Calculated properties

Within RPBE, tetragonal TiHfSr₂O₆ [#87] (remark: doubtful) is found to have an electron effective mass of 0.83 mₑ.
Within r2SCAN, high-pressure rhombohedral KO₃Cl(112̄0) surface (8.6 Å thick layer) is found to have a calculated E_gap of 5.89 eV. Measurements on bulk KO3Cl (P21/m) find a band gap of 8.0 eV (reflection and photoemission yield spectra).
A Ge atom occupying a B lattice site in monoclinic MgNaBO₃ [#15] (doped with 16.7% germanium) was studied in PBE0@PBE, where its calculated electronic gap between occupied and empty levels equals 2.703 eV, its total magnetic moment per cell equals 1 Bohr magnetons and its highest spin moment of any atom equals 0.192 Bohr magnetons.
orthorhombic Al₂InP₃(010) surface [#44] (17.8 Å thick layer) was studied in PBE+D3(BJ), where its EA equals 4.55 eV.
rhombohedral Al₂PAs(112̄0) surface [#160] (13.8 Å thick layer) was studied in LDA, where its EA equals 4.83 eV.
Within LDA, a Sn atom occupying a Ge lattice site (site 2 of 3) in orthorhombic W₄Ge₃Si₅ [#38] (1/6 substitution) (remark: doubtful: it includes the strain energy of another functional's geometry) is found to have a substitution energy E_sub of 1.13 eV.
Within MACE-MPA-0 (machine-learned potential), rhombohedral Ge₄TeS₃ [#160] (remark: doubtful: the cell and its end members may not have kept one structure) is found to have an energy of mixing ΔE_mix (reference states: GeTe and GeS, both in space group R3m) of 29.33 meV atom⁻¹.
thortveitite-type Cd₂As₂O₇(110) surface [#12] (5.6 Å thick layer) was studied in PBE, where its mean nearest-neighbour (NN) spacing equals 1.823 Å, its separation of the film's two opposite outermost atomic planes equals 4.515 Å and its min. internuclear distance equals 1.714 Å.
tetragonal SiS₂(110) surface [#122] (7.6 Å thick layer) was studied in PBE, where its mean nearest-neighbour (NN) spacing equals 2.084 Å, its separation of the film's two opposite outermost atomic planes equals 7.874 Å and its min. internuclear distance equals 1.955 Å.
Within PBEsol, a P atom occupying a N lattice site (site 1 of 2) in tetragonal Hf₄N₃ [#139] (doped with 16.7% phosphorus) is found to have a lattice parameter a of 4.602 Å, a c of 9.227 Å, an average bond length at the dopant site (6 nearest neighbors) of 2.435 Å and a volume change per atom of 7.936 %.
Within PBEsol, the (010) surface of PtNiGeSi [P21/m] (7.1 Å film) is found to have a mean nearest-neighbour (NN) spacing of 2.308 Å, a separation of the film's two opposite outermost atomic planes of 5.627 Å and a min. internuclear distance of 2.238 Å.
tetragonal Mn₃Ba₂As₂O₂ [#119] was studied in PBE, where its average DOS within approximately ±0.4 eV of the Fermi level equals 0.314 states/eV per atom and its highest spin moment of any atom equals 3.881 Bohr magnetons.
A 2D sheet of orthorhombic ReMoS₄ [#51] (layer count 3) was studied in rev-vdW-DF2, where its energy of cleavage equals 0.55 J/m^2.
Within PBEsol, α-cristobalite SiO₂ [#96] is found to have a lattice parameter a of 5.014 Å, a ρ of 2.276 g cm⁻³, a mean nearest-neighbour (NN) spacing of 1.630 Å and a min. internuclear distance of 1.630 Å. When SiO2 (P43212) is measured, a = 4.97, c = 6.92 Å (α cristobalite) and the density is 2.26 g/cm³ (cristobalite, X-ray density, phase in fly ash sintered at 1200 C, X-ray diffraction).
Within LDA, an In atom occupying a Si lattice site (6-fold site) in rhombohedral GeSi₂N₄ [#160] (1/8 substitution) is found to have a lattice parameter a of 5.642 Å, a c of 13.86 Å, an average bond length at the dopant site (6 nearest neighbors) of 2.098 Å and a volume change per atom of 4.643 %.
Within PBEsol, monoclinic SiGe₂N₄ [#11] is found to have a min. internuclear distance of 1.734 Å.